Simulation summary

DFT (PBEsol) gives orthorhombic Ru3CN2 [Amm2, No. 38] a N(E) within ~0.2 eV of EF of 0.698 states/eV per atom.

DFT (PBEsol) predicts that hexagonal NbGaC2 [P6_3mc, No. 186] ((11-20) in-plane biaxial strain of +1.5%) has a calculated Eg^dir of 0.669 eV.

PBE+D3(BJ) predicts that trigonal GaIn3TeSe3 [P3m1, No. 156] has a lattice parameter along the a axis of 4.044 Å, a unit cell dimension c of 16.60 Å, a crystallographic density Dx of 5.500 g/cc, a mean nearest-neighbour distance of 2.650 Å, a minimum first-shell distance around In of 2.620 Å and a longest In–neighbour distance in the first coordination sphere of 2.801 Å.

PBE+D3(BJ) gives monoclinic Ti2P2As3Br3 [Cm, No. 8] a N(E) within ~0.2 eV of EF of 0.499 states/eV per atom.

DFT (PBEsol) gives monoclinic Ga4PAsSb2 [Pm, No. 6] (uniaxial strain ∥ [100]: -2.4%) a volume per atom of 24.8 Å³/atom.

TPSS gives trigonal MoSiC2 [P3m1, No. 156] a N(E) within ~0.2 eV of EF of 0.427 states/eV per atom.

HSE06 hybrid DFT predicts that tetragonal VMnBa2O6 [P4/mmm, No. 123] has a calculated band gap of 0.00 eV.

r2SCAN meta-GGA predicts that LaScO3 [P3m1] has a calculated Eg^dir of 4.154 eV. As measured, LaScO3 (Pnma) has a band gap of 6.0 eV (onset of optical conductivity).

SevenNet-0 (machine-learned potential) predicts that monoclinic PbCdSi2O7 [C2, No. 5] has an arithmetic mean of the Voigt and Reuss shear moduli of 44.39 GPa, a Young's modulus E in the Hill approximation of 118.3 GPa, a Voigt-Reuss-Hill Poisson ratio ν_VRH of 0.333, a longitudinal sound speed in the polycrystalline material of 5.604 km/s, a polycrystalline shear wave velocity of 2.806 km/s and a Debye temperature derived from elastic moduli of 397.9 K.

DFT (PBEsol) predicts that monoclinic AsB3O6 [C2, No. 5] has an arithmetic mean of the Voigt and Reuss shear moduli of 35.27 GPa, a Young's modulus E in the Hill approximation of 86.86 GPa, a Voigt-Reuss-Hill Poisson ratio ν_VRH of 0.231, a longitudinal sound speed in the polycrystalline material of 5.716 km/s, a polycrystalline shear wave velocity of 3.380 km/s and a Debye temperature derived from elastic moduli of 502.2 K.

DFT (PBEsol) gives rhombohedral Gd2SeP [R-3m, No. 166] a volume per atom of 23.3 Å³/atom.

DFT-LDA gives Ni2AuSn [P4/mmm] (+3.6% biaxial strain in the (001) plane, other dimensions held) a N(E) within ~0.2 eV of EF of 0.558 states/eV per atom, an average Fermi velocity of 3.937 10⁵ m/s, an energy relative to the unstrained structure of 39.25 meV/atom and an avg. in-plane stress (+ = tension) of 11.49 GPa.

DFT (PBEsol) gives hexagonal CuLi4AsF3 [P6/mmm, No. 191] a volume per atom of 12.6 Å³/atom.

DFT-LDA gives Li7TaO6 [R3] (+3% uniaxial strain along [0001]) a harmonic average of the effective mass of holes over crystal directions of 1.159 m_e, an energy relative to the unstrained structure of 3.681 meV/atom and a uniaxial stress (tension positive) of 4.707 GPa.

PET-MAD-S 1.6 (machine-learned potential) predicts that monoclinic W4Nb [C2/m, No. 12] (remark: without LO-TO splitting) has a top zone-centre optical mode of 210 cm^-1.

DFT (PBE) gives monoclinic In3Sc4N7 [C2/m, No. 12] (uniaxial strain ∥ [010]: -1%) (remark: without LO-TO splitting) a top zone-centre optical mode of 553 cm^-1.

PBE+D3(BJ) gives rhombohedral WSeTe [R3m, No. 160] an E_f of -0.30 eV per atom.

SevenNet-0 (machine-learned potential) gives monoclinic GaLuO3 [C2/m, No. 12] an E_f of -2.82 eV per atom.

revPBE predicts that tetragonal RuHfSn2O6 [P4/mmm, No. 123] (at 16 gigapascals) has a total magnetic moment per atom of 0.09 μB per atom.

r2SCAN meta-GGA predicts that hexagonal Ni8SiGe3 [P-6m2, No. 187] (at 8 gigapascals) has a volume per atom of 10.9 Å³/atom.

DFT (PBEsol) gives orthorhombic Nb4CN3 [Pmm2, No. 25] (at 3 gigapascals) a calculated band gap of 0.00 eV.

BLYP gives hexagonal Al7Ni [P-6m2, No. 187] (+2.25% biaxial (0001) strain at constant perpendicular cell length) a N(E) within ~0.2 eV of EF of 0.419 states/eV per atom, an energy relative to the unstrained structure of 6.562 meV/atom and an avg. in-plane stress (+ = tension) of 2.557 GPa.

DFT (PBEsol) predicts that Ba2HfZrO6 [P4/mmm] (-2.4% biaxial strain in the (110) plane) has a harmonic average of the effective mass of holes over crystal directions of 1.226 m_e, an energy relative to the unstrained structure of 19.03 meV/atom and an avg. in-plane stress (+ = tension) of -8.889 GPa.

DFT (PBE) gives orthorhombic AlCuCoTi [Pmmm, No. 47] an E_f of -0.31 eV per atom.

DFT (PBEsol) gives monoclinic TiZrSiGe [Pm, No. 6] ((001) in-plane biaxial strain of -0.75%) a volume per atom of 16.4 Å³/atom.

r2SCAN meta-GGA gives monoclinic MgPtHf4 [C2/m, No. 12] a volume per atom of 20.2 Å³/atom.

DFT (PBEsol) predicts that LiPbN [P42/mmc] has a volume per atom of 16.6 Å³/atom.

DFT (PBEsol) gives 3R-LiTiS2 [R-3m] a single-crystal elastic constant C13 of 37.47 GPa, a single-crystal elastic constant C33 of 111.7 GPa, a single-crystal elastic constant C44 of 42.02 GPa, a Voigt-Reuss-Hill Poisson ratio ν_VRH of 0.224, a longitudinal sound speed in the polycrystalline material of 6.495 km/s and a polycrystalline shear wave velocity of 3.872 km/s.

HSE06@PBE gives orthorhombic Sb2Te3 [Pnma, No. 62] a calculated band gap of 0.65 eV. As measured, Sb2Te3 (R-3m) has a band gap of 0.3 eV (300 K).

PET-OMat-S (machine-learned potential) gives monoclinic Ni4Co4Si3Ge [Pm, No. 6] (uniaxial strain ∥ [010]: -2%) a volume per atom of 11.0 Å³/atom.

RPBE predicts that hexagonal Mo2CrTi3N6 [P-6, No. 174] ((0001) in-plane biaxial strain of +0.75%) has a N(E) within ~0.4 eV of EF of 0.297 states/eV per atom, a near-EF spin polarization of 31.78 % and a highest spin magnetic moment among all atomic sites of 0.802 μB.

DFT (PBEsol) gives Ti2VMn2Zn3 [Amm2] (+2% biaxial strain in the (001) plane) (remark: doubtful) a longest Ti–neighbour distance in the first coordination sphere of 3.144 Å and an εzz (z normal to the (001) plane) of -2.879 %.